According to DFT (PBEsol), MnFe<sub>5</sub>Ni<sub>4</sub> (P4/mmm) has an E<sub>f</sub> of 0.00 eV atom⁻¹. At the r²SCAN+SOC level, Zr<sub>2</sub>NbAu (P4/mmm) shows an E<sub>f</sub> of -0.32 eV atom⁻¹. According to DFT (r2SCAN), RuRh<sub>2</sub>Pt (I4/mmm) has an E<sub>f</sub> of -0.01 eV atom⁻¹. At the DFT (r2SCAN) level, Fe<sub>3</sub>CoNi<sub>2</sub>Ge<sub>3</sub> (Amm2) shows an E<sub>f</sub> of -0.05 eV atom⁻¹. At the DFT (PBEsol) level, Ta3NbNi4Si4 (Pm) shows an E<sub>f</sub> of -0.77 eV atom⁻¹. At the vdW-DF2 level, TiCoNi<sub>2</sub>Al<sub>2</sub> (Cmmm) (remark: doubtful: it includes the strain energy of another functional's geometry) shows an E<sub>f</sub> of -0.51 eV atom⁻¹. At the DFT (PBEsol) level, FeGa<sub>2</sub>Al<sub>6</sub> (P-62m) shows an E<sub>f</sub> of -0.14 eV atom⁻¹. According to rVV10, a free-standing 2D crystal of TaSn<sub>2</sub>S<sub>6</sub> (C2/m) (1 layer) has an E<sub>f</sub> of -0.60 eV atom⁻¹. At the hybrid DFT (HSE06) level, BaRuRhP<sub>2</sub> (I-4m2) (remark: doubtful: it includes the strain energy of another functional's geometry) shows an E<sub>f</sub> of -1.18 eV atom⁻¹. According to r²SCAN+rVV10, Rb<sub>2</sub>HOCl (P2<sub>1</sub>/m) (remark: doubtful: it includes the strain energy of another functional's geometry) has an E<sub>f</sub> of -1.77 eV atom⁻¹. At the DFT (PBEsol) level, Cu2ZrSSeTe (C2/m) shows an E<sub>f</sub> of -0.73 eV atom⁻¹. At the DFT-LDA level, Ag<sub>3</sub>Sn (I4/mmm) (remark: doubtful: it includes the strain energy of another functional's geometry) shows an E<sub>f</sub> of 0.03 eV atom⁻¹. Measurements on Ag3Sn (Pmmn) find a formation enthalpy of -18.8 kJ/mol (extrapolated from measurements at 327 to 427 K, at 298 K, by electromotive force measurements). According to r²SCAN+D3(BJ), Sc<sub>2</sub>AsPS<sub>8</sub> (P1) has an E<sub>f</sub> of -1.07 eV atom⁻¹. At the hybrid DFT (HSE06) level, Sr2FeNbO6 (P21/c) (remark: not the ground state) shows an E<sub>f</sub> of -2.74 eV atom⁻¹. At the DFT (PBEsol) level, Ta<sub>2</sub>Ge (I4/mcm) shows an E<sub>f</sub> of -0.34 eV atom⁻¹. At the r²SCAN+D3(BJ)-ATM+SOC level, Ag<sub>8</sub>Al<sub>3</sub> (C2/m) (remark: doubtful: it includes the strain energy of another functional's geometry) shows an E<sub>f</sub> of -0.04 eV atom⁻¹. At the PET-MAD-S 1.6 (machine-learned potential) level, SrAgBiSe<sub>3</sub> (P2<sub>1</sub>/m) shows an E<sub>f</sub> of -0.98 eV atom⁻¹. At the DFT (PBEsol) level, ordered In<sub>0.2</sub>Al<sub>0.8</sub>P<sub>0.4</sub>As<sub>0.6</sub> (Imm2) shows an E<sub>f</sub> of -0.42 eV atom⁻¹. According to optB88-vdW, LaYTaNbO<sub>8</sub> (C2) has an E<sub>f</sub> of -3.65 eV atom⁻¹. According to hybrid DFT (HSE06), FePt<sub>4</sub>Ni<sub>4</sub> (I4/mmm) (remark: doubtful: it includes the strain energy of another functional's geometry) has an E<sub>f</sub> of -0.36 eV atom⁻¹. According to PET-MAD-S 1.6 (machine-learned potential), Li<sub>2</sub>TlAsI<sub>6</sub> (R-3) has an E<sub>f</sub> of -0.92 eV atom⁻¹. According to hybrid DFT (HSE06), Ba<sub>2</sub>AgZn<sub>3</sub>Sb<sub>4</sub> (P-4m2) has an E<sub>f</sub> of -0.57 eV atom⁻¹. According to hybrid DFT (HSE06), Zr<sub>3</sub>Te (P4/mmm) (remark: doubtful: it includes the strain energy of another functional's geometry) has an E<sub>f</sub> of -0.50 eV atom⁻¹. According to r²SCAN+SOC, LaAu<sub>6</sub> (C2/c) (remark: doubtful: it includes the strain energy of another functional's geometry) has an E<sub>f</sub> of -0.49 eV atom⁻¹.